{"compound": "Co2P", "space_group": "Pnma", "method": "revPBE", "theoretical band-gap energy [eV]": 0.00}
{"compound": "ordered Ga0.5Al0.5", "space_group": "#39", "system": "(100) surface, 18.3 Å slab", "method": "LDA", "remark": "doubtful", "density of electronic states g(E) within roughly 0.2 eV on either side of the Fermi level [states/eV per atom]": 0.202}
{"compound": "Pb3S2Se", "space_group": "#164", "method": "PET-OMat-S (machine-learned potential)", "bulk modulus K [GPa]": 48}
{"compound": "InBr", "system": "isolated sheet", "method": "HSE06@PBE", "theoretical band-gap energy [eV]": 2.97}
{"compound": "NbTaSi", "system": "(11-20) surface slab, about 8 Å thick, with germanium in place of the outermost silicon", "method": "PBE", "density of electronic states g(E) within roughly 0.2 eV on either side of the Fermi level [states/eV per atom]": 0.820}
{"compound": "Sn3HfS8", "space_group": "#12", "system": "isolated sheet, 1 layer thick", "method": "r2SCAN+D3(BJ)", "ionization energy [eV]": 6.94}
{"compound": "Sn2Ge2Se3Te", "space_group": "Pm", "method": "LDA", "cell volume per atom [Å^3/atom]": 24.4}
{"compound": "L10 CuNi", "system": "(110) surface, 10.5 Å slab", "method": "PBE", "work function Φ [eV]": 4.91}
{"compound": "AlAg", "space_group": "#166", "system": "(11-20) surface, 5.9 Å slab", "method": "optB88-vdW", "density of electronic states g(E) within roughly 0.2 eV on either side of the Fermi level [states/eV per atom]": 0.321}
{"compound": "tetradymite-type Sb2SeTe2", "system": "isolated sheet, N = 3 layers", "method": "LDA (VWN)", "theoretical direct gap Eg,dir [eV]": 0.247, "experimental value": "bulk Sb2SeTe2 (R-3m): band gap = 0.34 eV (296 K, optical transmission)"}
{"compound": "TiWTaC3", "space_group": "Pm", "system": "neutral Ta vacancy (site 1 of 2), 24-atom cell, from the pure elements", "method": "MS2", "remark": "doubtful: it includes the strain energy of another functional's geometry", "formation enthalpy [eV]": 4.43}
{"compound": "HfTi2NbN4", "space_group": "P-1", "system": "neutral N vacancy (next to 2 Hf, 1 Nb and 3 Ti), 32-atom cell", "method": "r2SCAN", "average outward movement of the atoms coordinating the defect site [Å]": 0.052, "largest displacement of a host atom [Å]": 0.133}
{"compound": "Sn2Si3C2Ge3", "space_group": "#8", "system": "(010) surface, 7.5 Å slab", "method": "PBE", "density of electronic states g(E) within roughly 0.2 eV on either side of the Fermi level [states/eV per atom]": 0.166}
{"compound": "GaScAl2Mg6O12", "space_group": "#6", "method": "MACE-MPA-0 (machine-learned potential)", "cell volume per atom [Å^3/atom]": 11.6}
{"compound": "ZnCdMgO3", "space_group": "#156", "system": "(11-20) surface, 9.4 Å slab", "method": "PBE", "mean NN distance [Å]": 2.034, "slab thickness d between the centres of the outermost atoms [Å]": 8.291, "minimum interatomic distance [Å]": 1.875}
{"compound": "TaWN2", "space_group": "P-6m2", "system": "(11-20) surface, 7.3 Å film", "method": "PBE", "surface formation energy [J/m²]": 2.12}